First-principles data

Experimentally, URu2Si2 (I4/mmm) has a = 4.196, c = 9.745 Å (diffraction). r2SCAN+D4 gives URu2Si2 (No. 139) a lattice constant a of 4.153 Å and a lattice constant c of 9.521 Å. Experimentally, RbH (Fm-3m) has a = 6.05 Å (rock salt). r2SCAN meta-GGA gives rock-salt RbH (Fm-3m) a lattice constant a of 6.005 Å. In the lab, Na3Sb (P63/mmc) shows a = 5.355, c = 9.496 Å (Na3As type). SCAN gives hexagonal Na3Sb (P63/mmc) a lattice constant a of 5.308 Å and a lattice constant c of 9.437 Å. BEEF-vdW predicts that scheelite LiGdF4 has a lattice constant a of 5.311 Å and a lattice constant c of 11.178 Å. LAK predicts that o-LiBH4 has a lattice constant a of 7.085 Å, a lattice constant b of 4.387 Å and a lattice constant c of 6.642 Å. revPBE predicts that TlAsSe2 (No. 14) (remark: it relaxed far from the starting structure) has a lattice constant a of 6.676 Å, a lattice constant b of 32.795 Å, a lattice constant c of 13.490 Å and a cell angle β of 112.51 degrees. Measurements on KTiO(AsO4) (Pna21) find a = 13.138, b = 6.582, c = 10.787 Å (diffraction, on the paper's own axes). B3LYP gives KTA (KTiO(AsO4)) a lattice constant a of 13.282 Å, a lattice constant b of 6.645 Å and a lattice constant c of 10.893 Å. Measurements on Hg3AsS4Br (P63mc) find a = 7.43, c = 9.364 Å (hexagonal). r2SCAN+D3 predicts that Hg3AsS4Br (No. 186) has a lattice constant a of 7.480 Å and a lattice constant c of 9.315 Å. As measured, RbC8 (Fddd) has a = 4.926, b = 8.532, c = 22.471 Å (X-ray diffraction, on the paper's own axes). r2SCAN meta-GGA predicts that RbC8 (Fddd) has a lattice constant a of 4.949 Å, a lattice constant b of 8.572 Å and a lattice constant c of 22.652 Å. Experiment gives NbO2 (I41/a) a = 13.7, c = 5.987 Å (low-temperature tetragonal, 298 K). AM05 predicts that alpha-NbO2 has a lattice constant a of 13.651 Å and a lattice constant c of 5.987 Å. Experimentally, Cs2CdGe3S8 (P212121) has a = 7.419, b = 12.51, c = 17.084 Å (293 K, diffraction, on the paper's own axes). revTPSS gives Cs2CdGe3S8 (No. 19) a lattice constant a of 7.522 Å, a lattice constant b of 13.561 Å and a lattice constant c of 17.164 Å. In experiments on Pd2Si (P-62m), a = 6.49, c = 3.45 Å (C22 type). BEEF-vdW predicts that hexagonal Pd2Si has a lattice constant a of 6.553 Å and a lattice constant c of 3.542 Å.